[DFT-r2SCAN] hexagonal close-packed yttrium: average volume per atom = 33.7 A^3/atom [lab value: volume 33.01 Å³/atom (diffraction)]
[DFT-r2SCAN] orthorhombic FeGe₄Y₂ (Amm2): maximum on-site magnetic moment = 2.08 μ_B, μ_0M = 0.00 T, abs((N_↑ − N_↓)/(N_↑ + N_↓)) at E_F = 0.00 %, FM stabilisation energy against the most favourable competing order = -65 meV per magnetic atom
[DFT-r2SCAN] Cr23C6-type B₆Co₂₁Mo₂: average volume per atom = 9.7 A^3/atom
[DFT-r2SCAN] monoclinic BaLaTe₄(10-1) surface (C2/m): γ_surf = 0.33 J/m^2
[DD-RSH-CAM with spin-orbit coupling] tetragonal AgCd₂GaS₄ (I-42m): calculated excess of the smallest direct bandgap over the fundamental bandgap at the DD-RSH-CAM level = 0.00 eV
[DFT-r2SCAN] cubic PdTi₂W (Fm-3m): Wulff-averaged surface energy = 2.54 J/m^2, surface area fraction of the dominant form on the equilibrium crystal shape = 53.5 %, flatness of the equilibrium crystal habit = 1, equilibrium crystal shape (ECS) elongation = 1, Wulff crystal sphericity = 0.97, 5 nm particle formation energy = 0.031 eV atom⁻¹
[DFT-r2SCAN] hexagonal Cu₆GeZn(30-31) surface (P-6m2): γ_surf = 1.33 J/m^2
[r2SCAN+rVV10] CuPN2 (I-42d), (101) surface (remark: may be polar): γ_surf = 2.04 J/m^2
[DFT-r2SCAN] B2 FeV: B_0 = 112 GPa [lab value: bulk modulus 176 GPa (ultrasonic pulse-echo)]
[DFT-r2SCAN] Hf2N (P-3m1), (01-11) surface: workfunction = 3.95 eV
[r2SCAN+rVV10] rhombohedral SbSc₅Te₄ (R-3m): D_calc = 5.61 g/cm^3, energy above the convex hull of competing phases = -1 meV per atom, cohesive energy = 4.70 eV atom⁻¹, DOS at E_F = 0.60 per eV per atom
[DFT-HSE06] trigonal Ca₂Ga₂S₃Se₂ (P-3m1): calculated bandgap energy = 1.90 eV
[DFT-PBEsol] orthorhombic CuNi₄Tb (Cmmm) (remark: 4f moments left out): magnetization M = 0.00 Bohr magnetons per atom
[DFT-r2SCAN] monoclinic Ag₂In₂SSe₃ (C2): B_0 = 48 GPa
[r2SCAN+U] tetragonal O₄V₂Zn (I4₁/a): calculated minimum direct band gap = 1.51 eV
[DFT-HSE06] In5As3S3 (Cm): calculated bandgap energy = 1.50 eV
[DFT-r2SCAN] tetragonal MgPt₂Tb₂ (P4/mbm), V_{Tb}× (remark: 4f moments left out): change in total cell magnetization due to one vacancy = 0.00 μ_B
[DFT-r2SCAN] Nb2PtAl3 (P63/mmc): heat of formation = -0.78 eV atom⁻¹
[DFT-r2SCAN] orthorhombic Ag₄BaGa₂ (Cmmm): magnetization M = 0.00 Bohr magnetons per atom
[DFT-r2SCAN] monoclinic BiO₉Ta₃ (P2₁/m), V_{Ta}×: change in total cell magnetization due to one vacancy = 1 μ_B
[r2SCAN+rVV10] ilmenite-type LiNbO3 (R-3), (0001) surface: γ_surf = 0.48 J/m^2
[DFT-r2SCAN] hexagonal Al₇₂La₂₃Pt (P-6m2): D_calc = 4.17 g/cm^3, energy above the convex hull of competing phases = 58 meV per atom, cohesive energy = 4.13 eV atom⁻¹, DOS at E_F = 0.36 per eV per atom
[DFT-HSE06] monoclinic BiLu₁₅O₅₆Zr₁₆ (C2): calculated bandgap energy = 4.97 eV
[DFT-HSE06] rhombohedral O₁₂ReSc₆ (R-3): calculated minimum direct band gap = 1.59 eV, calculated energy gap including spin-orbit interaction = 1.57 eV
[r2SCAN+rVV10] triclinic Ag₁₆Hg₇Se₃₂Sn₈W (P1): heat of formation = -0.23 eV atom⁻¹
[DFT-r2SCAN] CePd2Sn3 (Pbcm), (110) surface: workfunction = 4.01 eV
[DFT-r2SCAN] monoclinic CuP₂ (copper diphosphide) (P2₁/c): magnetization M = 0.00 Bohr magnetons per atom
[DFT-r2SCAN] orthorhombic Ir₂Mo (Cmcm): modulus of rigidity = 200 GPa, Young's modulus of elasticity = 505 GPa
[DFT-r2SCAN] tetragonal Hf₂Si₂Ti(211) surface (P4/mbm) (remark: on (211), with the saddle 1.21 eV below the gas): r2SCAN H₂O(g) dissociative chemisorption barrier = 0.00 eV
[DFT-HSE06] BaCa11(O2)6F12 (P1): calculated energy gap including spin-orbit interaction = 5.65 eV
[r2SCAN+rVV10] orthorhombic BeO₂Zn (Pna2₁): modulus of rigidity = 88 GPa, Young's modulus of elasticity = 227 GPa
[DFT-r2SCAN] Ba6In7O16 (I-43d): modulus of rigidity = 21 GPa, Young's modulus of elasticity = 58 GPa